Formula & Space group & System & Method & Remark & Theoretical band gap [eV] & measured \\
\hline
Mg3La3Ir2Au & P-62m & (10-10) surface, 6.5 Å film & HISS & - & 0.00 & - \\
Ga$_{2}$N$_{4}$SnZn & Pmm2 & - & M06-SX & - & 1.45 & - \\
paratellurite (tellurium dioxide) & - & - & DFT-LDA & - & 2.84 & band gap = 3.58 eV (powder, 295 K, diffuse reflectance) \\
titanium diselenide & P-3c1 & freestanding sheet, thickness 1 layer & rev-vdW-DF2 & doubtful: the gap is so narrow that the bands may be crossed or inverted & 0.04 & TiSe2 (P-3c1): band gap = 0.15 eV (film, 1 layer, 10 K, ARPES) \\
niobium ditelluride & P-6m2 & freestanding sheet, layer count 2 & v2-sregTM & - & 0.00 & bulk NbTe2 (phase not stated): band gap = 0 eV (metallic, no gap) \\
Mg2Ni3As & P63/mmc & (10-10) surface, 12.9 Å film & HSE06 hybrid DFT & - & 0.00 & - \\
Bi$_{2}$ClS$_{4}$Sc & C2/m & (010)-oriented surface, 9.8 Å thick & HSE06 hybrid DFT & - & 1.75 & - \\
Ta6Ru7 & R-3m & (10-11) surface, 13.1 Å film & BEEF-vdW & - & 0.00 & - \\